Within r2SCAN+U, Ni3Mg2O8 (space group C2/m) is found to have an upper limit of the phonon spectrum of 741 1/cm, a frequency of the uppermost LO branch as q → 0 of 726 1/cm, an average phonon frequency ⟨ω⟩ of 443 1/cm, a Debye temperature ΘD based on the mean phonon frequency ⟨ω⟩ of 849 K, a largest frequency gap in the phonon band structure of 0 1/cm and a zero-point energy of 82.3 meV per atom. Within r²SCAN, BaMn2As2 (space group I4/mmm) is found to have an upper limit of the phonon spectrum of 248 1/cm, a frequency of the uppermost LO branch as q → 0 of 246 1/cm, an average phonon frequency ⟨ω⟩ of 143 1/cm, a Debye temperature ΘD based on the mean phonon frequency ⟨ω⟩ of 274 K, a largest frequency gap in the phonon band structure of 0 1/cm and a zero-point energy of 26.6 meV per atom. Experimentally, BaMn2As2 (I4/mmm) has a Debye temperature of 246 K (tetragonal ThCr2Si2-type, calorimetric, low-temperature heat capacity). Mo2CuSbO8 (space group C2/c) was studied in r²SCAN, where its upper limit of the phonon spectrum equals 881 1/cm, its average phonon frequency ⟨ω⟩ equals 354 1/cm, its Debye temperature ΘD based on the mean phonon frequency ⟨ω⟩ equals 680 K, its largest frequency gap in the phonon band structure equals 7 1/cm, its zero-point energy equals 65.9 meV per atom and its mass-specific isochoric heat capacity at 298 K equals 0.454 J g⁻¹ K⁻¹. Within r²SCAN, MoMg3N4 (space group Pmn21) is found to have an upper limit of the phonon spectrum of 896 1/cm, an average phonon frequency ⟨ω⟩ of 426 1/cm, a Debye temperature ΘD based on the mean phonon frequency ⟨ω⟩ of 817 K, a largest frequency gap in the phonon band structure of 108 1/cm, a zero-point energy of 79.2 meV per atom and a mass-specific isochoric heat capacity at 298 K of 0.623 J g⁻¹ K⁻¹. Within r2SCAN+U+rVV10, NH4Ni(HCO2)Cl2 (space group C2/c) is found to have an upper limit of the phonon spectrum of 3431 1/cm, a frequency of the uppermost LO branch as q → 0 of 3431 1/cm, an average phonon frequency ⟨ω⟩ of 965 1/cm, a Debye temperature ΘD based on the mean phonon frequency ⟨ω⟩ of 1852 K, a largest frequency gap in the phonon band structure of 1281 1/cm and a zero-point energy of 179.5 meV per atom. Within r²SCAN, K2PdF4 (space group C2/m) is found to have an upper limit of the phonon spectrum of 565 1/cm, a frequency of the uppermost LO branch as q → 0 of 565 1/cm, an average phonon frequency ⟨ω⟩ of 221 1/cm, a Debye temperature ΘD based on the mean phonon frequency ⟨ω⟩ of 425 K, a largest frequency gap in the phonon band structure of 162 1/cm and a zero-point energy of 41.2 meV per atom. Within r²SCAN, MnHC2O3 (space group P21/c) is found to have an upper limit of the phonon spectrum of 3637 1/cm, a frequency of the uppermost LO branch as q → 0 of 3637 1/cm, an average phonon frequency ⟨ω⟩ of 714 1/cm, a Debye temperature ΘD based on the mean phonon frequency ⟨ω⟩ of 1369 K, a largest frequency gap in the phonon band structure of 1794 1/cm and a zero-point energy of 132.7 meV per atom. SrNi2(PO4)2 (space group P-1) was studied in r2SCAN+U, where its upper limit of the phonon spectrum equals 1163 1/cm, its frequency of the uppermost LO branch as q → 0 equals 1163 1/cm, its average phonon frequency ⟨ω⟩ equals 457 1/cm, its Debye temperature ΘD based on the mean phonon frequency ⟨ω⟩ equals 877 K, its largest frequency gap in the phonon band structure equals 247 1/cm and its zero-point energy equals 85.1 meV per atom. Within r²SCAN, Ta3GdO9 (space group C2/m) is found to have an upper limit of the phonon spectrum of 940 1/cm, a frequency of the uppermost LO branch as q → 0 of 940 1/cm, an average phonon frequency ⟨ω⟩ of 369 1/cm, a Debye temperature ΘD based on the mean phonon frequency ⟨ω⟩ of 708 K, a largest frequency gap in the phonon band structure of 0 1/cm and a zero-point energy of 68.7 meV per atom. Within r²SCAN, Pd2La5O12 (space group C2/m) (remark: may be too low, without LO-TO splitting) is found to have an upper limit of the phonon spectrum of 611 1/cm. CaI2·2H2O (space group C2/m) was studied in r2SCAN+rVV10, where its upper limit of the phonon spectrum equals 3655 1/cm, its frequency of the uppermost LO branch as q → 0 equals 3655 1/cm, its average phonon frequency ⟨ω⟩ equals 815 1/cm, its Debye temperature ΘD based on the mean phonon frequency ⟨ω⟩ equals 1564 K, its largest frequency gap in the phonon band structure equals 1914 1/cm and its zero-point energy equals 151.6 meV per atom. Ti6O (space group P-31c) was studied in r²SCAN, where its upper limit of the phonon spectrum equals 511 1/cm, its average phonon frequency ⟨ω⟩ equals 257 1/cm, its Debye temperature ΘD based on the mean phonon frequency ⟨ω⟩ equals 494 K, its largest frequency gap in the phonon band structure equals 126 1/cm, its zero-point energy equals 47.9 meV per atom and its mass-specific isochoric heat capacity at 298 K equals 0.500 J g⁻¹ K⁻¹. Within r²SCAN, PbFCl-type samarium oxychloride is found to have an upper limit of the phonon spectrum of 584 1/cm, a frequency of the uppermost LO branch as q → 0 of 563 1/cm, an average phonon frequency ⟨ω⟩ of 244 1/cm, a Debye temperature ΘD based on the mean phonon frequency ⟨ω⟩ of 469 K, a largest frequency gap in the phonon band structure of 100 1/cm and a zero-point energy of 45.5 meV per atom. Within r2SCAN+U, double perovskite NbCoSr2O6 (space group Fm-3m) is found to have an upper limit of the phonon spectrum of 847 1/cm, an average phonon frequency ⟨ω⟩ of 347 1/cm, a Debye temperature ΘD based on the mean phonon frequency ⟨ω⟩ of 666 K, a largest frequency gap in the phonon band structure of 100 1/cm, a zero-point energy of 64.6 meV per atom and a mass-specific isochoric heat capacity at 298 K of 0.457 J g⁻¹ K⁻¹. alpha-bismuth octaborate was studied in r²SCAN, where its upper limit of the phonon spectrum equals 1558 1/cm, its frequency of the uppermost LO branch as q → 0 equals 1558 1/cm, its average phonon frequency ⟨ω⟩ equals 628 1/cm, its Debye temperature ΘD based on the mean phonon frequency ⟨ω⟩ equals 1205 K, its largest frequency gap in the phonon band structure equals 55 1/cm and its zero-point energy equals 116.9 meV per atom. CrInZnS4 (space group Imma) was studied in r²SCAN, where its upper limit of the phonon spectrum equals 376 1/cm, its frequency of the uppermost LO branch as q → 0 equals 376 1/cm, its average phonon frequency ⟨ω⟩ equals 220 1/cm, its Debye temperature ΘD based on the mean phonon frequency ⟨ω⟩ equals 422 K, its largest frequency gap in the phonon band structure equals 0 1/cm and its zero-point energy equals 40.9 meV per atom.